Calculated properties

With DFT (PBEsol), we obtain for a palladium dopant on a calcium site in cubic CaF2 (calcium difluoride) (Fm-3m, #225) (1 out of 8) a substitution energy E_sub of 9.49 eV.

With MACE-MPA-0 (machine-learned potential), we obtain for monoclinic Ba2La2SiGe3 (Cm, #8) a V/N of 29.9 A^3/atom.

Experimentally, undoped AgInTe2 (I-42d) has a band gap of 0.96 eV. Calculations on Fe substituting for Ag in AgInTe2 (I-42d) (1 in 8) with hybrid DFT (HSE06) (remark: doubtful) yield a calculated maximum gap around the Fermi energy of 0.473 eV.

With PBEsol+DMFT, we obtain for a neutral chromium vacancy (site 1 of 2) in rhombohedral MnCr2GeSe6 (R3, #146) (periodic cell with 30 atoms) a long-time d-shell moment in the paramagnet (maximum over sites) of 3.991 Bohr magnetons and a largest equal-time local magnetic moment of any d shell of 4.100 Bohr magnetons.

With DFT-LDA, we obtain for the (11-20) surface plane of rhombohedral Ge9C (R3m, #160) (film thickness 7.8 Å) a calculated Eg of 0.00 eV.

With DFT (PBEsol), we obtain for a molybdenum dopant on a tungsten site in tetragonal WFeCo2 (P4/mmm, #123) (1 out of 8) a DOS within ~0.4 eV of EF of 0.987 states/eV per atom.

Calculations on orthorhombic CaIrGa4 (Pmma, #51) with DFT (PBEsol) yield a DOS within ~0.4 eV of EF of 0.260 states/eV per atom, a Hill-averaged shear modulus GH of 47.86 GPa, a VRH Young's modulus of 121.8 GPa, a νH of 0.273, a longitudinal sound speed in the polycrystalline material of 4.412 km s⁻¹ and a vt (polycrystal) of 2.465 km s⁻¹.

Calculations on monoclinic YSc2CBi (P2/m, #10) with DFT-LDA yield a DOS within ~0.4 eV of EF of 0.781 states/eV per atom.